Nb3Ru4In (R-3m), biaxially strained by +1.5% in the (0001) plane | HSE06 hybrid DFT | volume per atom 15.9 A^3/atom
Y12AlSn3 (P4/mmm), strained +3.38% in shear between [110] and [001] | HSE06 hybrid DFT | calculated energy gap 0.00 eV
Bi2Ga2Te3S3 (Pm) | sX-LDA | calculated energy gap 0.30 eV
AgInCdSiSe4 (I-4) | PET-OMat-S (machine-learned potential) | volume per atom 29.6 A^3/atom
MnFe2Co4Pt2 (P3m1), biaxially strained by -1% in the (0001) plane | HSE06 hybrid DFT | calculated energy gap 0.00 eV
CuCNS (P63mc) | r2SCAN meta-GGA | volume per atom 16.9 A^3/atom [experiment: CuCNS (Pbca): volume 16.53 Å³/atom (diffraction)]
Cs2HgSnS4 (C2) | r2SCAN meta-GGA | calculated energy gap 2.24 eV
Pt2Pd2Co5 (C2/m) | DFT-LDA | density of states N(E) averaged over approximately EF ± 0.2 eV 1.024 states/eV per atom | spin polarisation in the vicinity of the Fermi level -56.36 % | largest local spin magnetic moment μ_spin 1.775 Bohr magnetons
MgCdZn2S4 (I-42m), biaxially strained by +2.25% in the (001) plane | r2SCAN meta-GGA | calculated minimum direct band gap 2.501 eV
Ta4NbC5 (I4/m) | r2SCAN meta-GGA | E_form -0.74 eV per atom
L12 AuCu3 (Pm-3m), strained +1.2% in shear between [001] and [110] | r2SCAN meta-GGA | density of states N(E) averaged over approximately EF ± 0.2 eV 0.286 states/eV per atom | average electron speed at the Fermi level 9.051 10⁵ m/s | E(ε) − E(0) 0.254 meV/atom | shear stress 0.697 GPa
Hf6NO (R-3), at 6 GPa | TM | density of states N(E) averaged over approximately EF ± 0.2 eV 0.461 states/eV per atom
Sr2CoGe (R3m), -1% [0001] uniaxial strain | r2SCAN meta-GGA (remark: doubtful) | average electron speed at the Fermi level 2.931 10⁵ m/s
TiCrP8 (C2) | HSE06 hybrid DFT | calculated energy gap 0.00 eV
CH2ClI (Pna21) | TASK (remark: doubtful) | conduction-band effective mass 2.02 m_e
LuInSn2 (P4/nmm), +3% shear strain between [110] and [001] | r²SCAN-L | density of states N(E) averaged over approximately EF ± 0.2 eV 0.449 states/eV per atom
Ti8FeCo3In4 (P1), at a pressure of 8 GPa | r²SCAN+rVV10 | calculated energy gap 0.00 eV
CuNi5Mn2 (I4/mmm) | r2SCAN meta-GGA | volume per atom 11.3 A^3/atom
BaSn2Te3 (P-3m1), P3m1 chemical order, 17% hetero-pairs | PET-OMAD-S (machine-learned potential) | configurational energy relative to the ordered P-3m1 structure containing 33% unlike pairs -15.48 meV/atom
PtFe6Ni7 (P4/mmm) | r2SCAN meta-GGA (remark: doubtful: it includes the strain energy of another functional's geometry) | E_form -0.08 eV per atom
Cs3NbO4 (I-42m), same cell size and shape as Rb3NbO4 | DFT (PBEsol) | conduction-band effective mass 0.46 m_e
copper(I) dicyanamide (CuC2N3) (Cmcm), +2% [001] uniaxial strain | rev-vdW-DF2 | volume per atom 13.5 A^3/atom
Pt8Al (I4/mmm), -3% uniaxial strain along [001] | SevenNet-0 (machine-learned potential) | E(ε) − E(0) 2.169 meV/atom | uniaxial stress (tension positive) -1.418 GPa
In2S (C2/m) | r2SCAN meta-GGA | density of states N(E) averaged over approximately EF ± 0.2 eV 0.196 states/eV per atom